First-principles data

ZnCdSe2 in P3m1, tellurium on the selenium site (TeSe) (next to 3 Cd and 1 Zn), 1/16 substitution / r²SCAN / computed widest gap near the Fermi level: 0.966 eV / computed gap between filled and empty levels: 0.966 eV [experiment: undoped ZnCdSe2 (alloy, F-43m): band gap = 2.1 eV (experimental value quoted from Adachi's 2009 compilation)]
HfZrO4 in P-4m2, yttrium on the zirconium site (YZr), 12.5% Y doping / PBEsol / computed widest gap near the Fermi level: 4.197 eV / computed gap between filled and empty levels: 0.000 eV
Zn6CdO7 in C2/m, neutral vacant oxygen site (VO) (site 2 of 4), calculated in a cell of 42 atoms / HSE06 / computed widest gap near the Fermi level: 1.625 eV / computed gap between filled and empty levels: 1.625 eV
In2AlPAs2 in P3m1 / HSE06 / computed widest gap near the Fermi level: 1.136 eV / computed gap between filled and empty levels: 1.136 eV
caesium aluminate (CsAlO2) in Fd-3m, tin on the aluminum site (SnAl), 1/8 substitution / MS2 / computed widest gap near the Fermi level: 2.999 eV / computed gap between filled and empty levels: 0.240 eV
HgZn3S2Se2 in Cm, Al substituting for Zn (next to 2 S and 2 Se), 16.7% Al / PBE / computed widest gap near the Fermi level: 0.746 eV / computed gap between filled and empty levels: 0.000 eV
SnSiO4 in P-42_1m, neutral vacant silicon site (VSi), calculated in a cell of 24 atoms / SCAN / computed widest gap near the Fermi level: 2.098 eV / computed gap between filled and empty levels: 0.000 eV
rubidium auride (RbAu) in Pm-3m / HSE03 / computed widest gap near the Fermi level: 0.239 eV / computed gap between filled and empty levels: 0.239 eV
AlN in F-43m / HSE06@PBE / computed widest gap near the Fermi level: 4.617 eV / computed gap between filled and empty levels: 4.617 eV [experiment: band gap = 5.34 eV (zincblende)]
Ag2CO3 in P21/m / PBE / computed widest gap near the Fermi level: 0.535 eV / computed gap between filled and empty levels: 0.535 eV [experiment: optical gap = 2.36 eV (from a Tauc plot for an indirect gap, at an unstated temperature, by diffuse reflectance, on a powder)]
GeSi5N8 in Pm, neutral germanium interstitial (Ge_i), calculated in a cell of 28 atoms / GFN1-xTB (tight binding) (remark: doubtful) / computed widest gap near the Fermi level: 1.059 eV / computed gap between filled and empty levels: 1.025 eV
CdAl4O7 in C2/c, Hg substituting for Al (site 2 of 2), 6.25% Hg / HSE06@PBE / computed widest gap near the Fermi level: 3.005 eV / computed gap between filled and empty levels: 1.273 eV / net spin moment of the cell: 1 μB / largest spin moment on one atom: 0.184 μB
TiSiC2 in P3m1 / HSE06 / computed widest gap near the Fermi level: 1.696 eV / computed gap between filled and empty levels: 1.696 eV
stannic selenide (SnSe2) in I-42d, arsenic on the selenium site (AsSe), 1/20 substitution / HSE06@PBE / computed widest gap near the Fermi level: 1.325 eV / computed gap between filled and empty levels: 1.325 eV / net spin moment of the cell: 1 μB / largest spin moment on one atom: 0.290 μB [experiment: undoped SnSe2 (phase not stated): band gap = 1.0 eV (single crystal, indirect, forbidden transitions, optical absorption)]
WMoSe3Te in P3m1 / PBE0@PBE / computed widest gap near the Fermi level: 1.748 eV / computed gap between filled and empty levels: 1.748 eV
Zr2HfS6 in C2/m, antimony on the zirconium site (SbZr), 25% Sb doping / LDA / computed widest gap near the Fermi level: 0.358 eV / computed gap between filled and empty levels: 0.000 eV
In2Ga2SSe3 in P3m1 / HSE06 / computed widest gap near the Fermi level: 1.388 eV / computed gap between filled and empty levels: 1.388 eV
MoW3Se4Te4 in P3m1 / HSE06 / computed widest gap near the Fermi level: 0.648 eV / computed gap between filled and empty levels: 0.648 eV
AlNi2Ti2P in R3m / PBE / computed widest gap near the Fermi level: 0.373 eV / computed gap between filled and empty levels: 0.373 eV
potassium mercury phosphide (K4HgP2) in R-3m, No. 166, substitutional Rb impurity at the K site (10-fold site), sublattice concentration 1/16 / HSE06@PBE / computed widest gap near the Fermi level: 1.608 eV / computed gap between filled and empty levels: 1.608 eV
GaInTe2 in P-6m2, neutral vacant gallium site (VGa), calculated in a cell of 32 atoms / PBE+D3(BJ) / computed widest gap near the Fermi level: 0.263 eV / computed gap between filled and empty levels: 0.000 eV
AlGa2N3 in P3m1, carbon on the nitrogen site (CN) (site 1 of 6), 16.7% C doping / PBEsol (remark: doubtful) / computed widest gap near the Fermi level: 0.621 eV [experiment: AlGa2N3 (alloy, P63mc): band gap = 4.09 eV (film, photoluminescence peak)]
rosiaite (lead metaantimonate) / PBE0 / computed widest gap near the Fermi level: 4.053 eV / computed gap between filled and empty levels: 4.053 eV [experiment: optical gap = 3.54 eV (taking the edge as indirect, at an unstated temperature, by diffuse reflectance, on a powder)]
Al4SiO8 in C2/m, neutral vacant aluminum site (VAl) (4-fold site), calculated in a cell of 26 atoms / PBEsol / computed widest gap near the Fermi level: 4.514 eV / computed gap between filled and empty levels: 0.000 eV [experiment: undoped Al4SiO8 (mullite, Pbam): band gap = 7.7 eV (single crystal, 2:1-mullite)]
germanium disulphide (GeS2) in Ibam, neutral hydrogen interstitial (H_i), -2.4% biaxial strain in the (001) plane, 36-atom supercell / LDA / computed widest gap near the Fermi level: 1.165 eV / computed gap between filled and empty levels: 0.000 eV [experiment: undoped GeS2 (phase not stated): band gap = 3.4 eV]
gallium monophosphide (GaP) in I-4m2, +2.4% biaxial strain in the (001) plane / PBE0@PBE / computed widest gap near the Fermi level: 2.464 eV / computed gap between filled and empty levels: 2.464 eV [experiment: GaP (phase not stated): band gap = 2.26 eV (indirect, p-type)]
In2TeSe in P1, sulfur on the selenium site (SSe) (site 3 of 4), 1/8 substitution / PBE0@PBE / computed widest gap near the Fermi level: 1.549 eV / computed gap between filled and empty levels: 1.549 eV
TiHf4S10 in P-1, neutral hydrogen interstitial (H_i), calculated in a cell of 30 atoms / optB88-vdW / computed widest gap near the Fermi level: 0.510 eV / computed gap between filled and empty levels: 0.000 eV
SnSi3C4 in P3m1, at a (0001) biaxial strain of -1.5%, indices referred to the ordered structure's axes / PBE+D3(BJ) / computed widest gap near the Fermi level: 0.824 eV / computed gap between filled and empty levels: 0.824 eV
antimony tritelluride (Sb2Te3), free-standing 2D crystal / HSE06 / computed widest gap near the Fermi level: 0.998 eV / computed gap between filled and empty levels: 0.998 eV
CaLi4N2 in I4_1/amd, magnesium on the lithium site (MgLi) (12-fold site), 12.5% Mg doping / PBEsol / computed widest gap near the Fermi level: 0.321 eV / computed gap between filled and empty levels: 0.000 eV
Li3NbS4 in P-43m, Ga substituting for Li, 16.7% Ga / HSE06@PBE / computed widest gap near the Fermi level: 2.810 eV / computed gap between filled and empty levels: 2.810 eV